Computed values

VSn2 (Fddd) by DFT-r2SCAN → mean atomic volume 20.1 A^3/atom [lab value: volume 20.24 Å³/atom (diffraction)]
orthorhombic InGaNAs (Pmm2, No. 25) by DFT-r2SCAN → mean atomic volume 18.7 A^3/atom
Ba3Sc2HfO9 (P-3m1), +1% biaxial strain in the (0001) plane by vdW-DF-cx → mean atomic volume 14.6 A^3/atom
tetragonal Cu$_{9}$In$_{2}$Ge (I4/mmm, No. 139), I4/mmm ordering, 56% unlike pairs by PET-OMat-S (machine-learned potential) → mean atomic volume 13.8 A^3/atom
tetragonal BeCN$_{2}$ (I$\bar{4}$2d, No. 122) by PET-OMat-S (machine-learned potential) → mean atomic volume 9.6 A^3/atom
tetragonal CsTl$_{2}$NbTe$_{4}$ (I$\bar{4}$2m, No. 121) by DFT-r2SCAN → mean atomic volume 40.7 A^3/atom
C6H16ClIN2Zn (C2/c), at 1 GPa by r2SCAN+D4 → mean atomic volume 9.9 A^3/atom [lab value: C6H16ClIN2Zn (C2/c) at ambient pressure: volume 10.90 Å³/atom (100 K, diffraction)]
cubic PtAg$_{3}$ (Pm$\bar{3}$m, No. 221), P = 4 GPa by EAM (force field) → mean atomic volume 15.5 A^3/atom
tetragonal CaZnBiSb (I4/mmm, No. 139) by PET-MAD-S 1.6 (machine-learned potential) → mean atomic volume 27.0 A^3/atom
tetragonal Sc$_{2}$NiGa (P4/mmm, No. 123) by DFT-PBEsol → mean atomic volume 16.7 A^3/atom
CoPd (Pm-3m) by DFT-PBEsol → mean atomic volume 12.9 A^3/atom
CaAuBi (P63/mmc) by r2SCAN+SOC → mean atomic volume 27.2 A^3/atom [lab value: CaAuBi (F-43m): volume 26.80 Å³/atom (diffraction)]